SnSe<sub>2</sub>, nanosheet, +6% in-plane biaxial strain
functional: PBEsol
remark: doubtful
directional harmonic mean hole mass ⟨1/m<sub>h</sub>*⟩⁻¹: 1.652 mₑ

HfZrGeSiO<sub>8</sub> (I-4), uniaxial strain ∥ [100]: +2.25%, transverse dimensions constant
functional: PBE
directional harmonic mean hole mass ⟨1/m<sub>h</sub>*⟩⁻¹: 1.450 mₑ
longitudinal stress in uniaxial tension (+) or compression (−): 8.522 GPa

Pb<sub>4</sub>Zr<sub>2</sub>Sb<sub>2</sub>O<sub>13</sub> (Imm2), P = 3 GPa
functional: r2SCAN
remark: doubtful
directional harmonic mean hole mass ⟨1/m<sub>h</sub>*⟩⁻¹: 0.929 mₑ

BaCaZr2O6 (P4/mmm)
functional: r2SCAN
remark: doubtful
directional harmonic mean hole mass ⟨1/m<sub>h</sub>*⟩⁻¹: 1.318 mₑ

ScY<sub>2</sub>AlO<sub>6</sub> (R3)
functional: PBE
directional harmonic mean hole mass ⟨1/m<sub>h</sub>*⟩⁻¹: 1.984 mₑ

Mg4CdSnO6 (P-3m1)
functional: PBEsol
directional harmonic mean hole mass ⟨1/m<sub>h</sub>*⟩⁻¹: 1.811 mₑ

ZrOS (P213), +2.25% biaxial strain in the (001) plane
functional: r2SCAN
directional harmonic mean hole mass ⟨1/m<sub>h</sub>*⟩⁻¹: 0.675 mₑ

omeiite (OsAs2) (Pnnm), +1.5% biaxial strain in the (010) plane
functional: PBE
directional harmonic mean hole mass ⟨1/m<sub>h</sub>*⟩⁻¹: 1.133 mₑ
total energy per atom referenced to zero strain: 8.571 meV/atom
average in-plane stress (tensile positive): 5.257 GPa

Hf<sub>2</sub>SnSiO<sub>8</sub> (I-4m2), biaxially strained by -4.5% in the (110) plane
functional: PBEsol
directional harmonic mean hole mass ⟨1/m<sub>h</sub>*⟩⁻¹: 3.313 mₑ
total energy per atom referenced to zero strain: 48.76 meV/atom
average in-plane stress (tensile positive): -15.10 GPa

Mg<sub>4</sub>Zn<sub>3</sub>O<sub>7</sub> (R3m)
functional: PBEsol+D3
directional harmonic mean hole mass ⟨1/m<sub>h</sub>*⟩⁻¹: 1.235 mₑ

Mg<sub>2</sub>Zn<sub>3</sub>O<sub>5</sub> (Imm2), biaxially strained by +1.5% in the (010) plane
functional: r2SCAN
remark: doubtful
directional harmonic mean hole mass ⟨1/m<sub>h</sub>*⟩⁻¹: 1.222 mₑ

SnCdSe<sub>2</sub>, nanosheet
functional: SCAN
directional harmonic mean hole mass ⟨1/m<sub>h</sub>*⟩⁻¹: 0.658 mₑ

GeSiN<sub>2</sub>O (Cm), uniaxial [010] strain of -3%
functional: PBE
remark: doubtful
directional harmonic mean hole mass ⟨1/m<sub>h</sub>*⟩⁻¹: 2.918 mₑ

MgCd<sub>2</sub>S<sub>3</sub> (P6<sub>3</sub>mc), +2% biaxial strain in (10-10), no Poisson relaxation
functional: PBE
directional harmonic mean hole mass ⟨1/m<sub>h</sub>*⟩⁻¹: 0.460 mₑ
total energy per atom referenced to zero strain: 6.520 meV/atom
average in-plane stress (tensile positive): 2.236 GPa

CsMgCl<sub>3</sub> (R-3m)
functional: PW91
directional harmonic mean hole mass ⟨1/m<sub>h</sub>*⟩⁻¹: 1.662 mₑ

CuGaBr<sub>4</sub> (P2/m)
functional: r2SCAN+D3(BJ)
remark: doubtful
directional harmonic mean hole mass ⟨1/m<sub>h</sub>*⟩⁻¹: 1.561 mₑ

HgZnS<sub>2</sub> (Cm)
functional: SCAN
directional harmonic mean hole mass ⟨1/m<sub>h</sub>*⟩⁻¹: 0.290 mₑ

SnSiO4 (Pmn21)
functional: PBEsol
directional harmonic mean hole mass ⟨1/m<sub>h</sub>*⟩⁻¹: 1.546 mₑ

In<sub>2</sub>BP<sub>2</sub>As (Imm2)
functional: PBE
directional harmonic mean hole mass ⟨1/m<sub>h</sub>*⟩⁻¹: 0.134 mₑ

4H-GaSe, uniaxial [11-20] strain of +0.5%
functional: r2SCAN
directional harmonic mean hole mass ⟨1/m<sub>h</sub>*⟩⁻¹: 0.305 mₑ
experimental value: GaSe (P63mc): hole mass = 1.17 m_e (film, 3 layers, in the basal plane, room-temperature ARPES)

MgZn<sub>5</sub>O<sub>6</sub> (P31m), biaxially strained by -0.75% in the (0001) plane
functional: optB88-vdW
directional harmonic mean hole mass ⟨1/m<sub>h</sub>*⟩⁻¹: 0.576 mₑ

GaBNAs (P-6m2)
functional: PBE+D3(BJ)
directional harmonic mean hole mass ⟨1/m<sub>h</sub>*⟩⁻¹: 0.174 mₑ

ZrSnS<sub>3</sub>Se (P3m1), biaxially strained by +0.75% in the (0001) plane
functional: r2SCAN+D3(BJ)
directional harmonic mean hole mass ⟨1/m<sub>h</sub>*⟩⁻¹: 0.351 mₑ
total energy per atom referenced to zero strain: 1.226 meV/atom
average in-plane stress (tensile positive): 1.143 GPa

Zr<sub>2</sub>N<sub>2</sub>S (P6<sub>3</sub>/mmc)
functional: PBE+SOC
directional harmonic mean hole mass ⟨1/m<sub>h</sub>*⟩⁻¹: 0.463 mₑ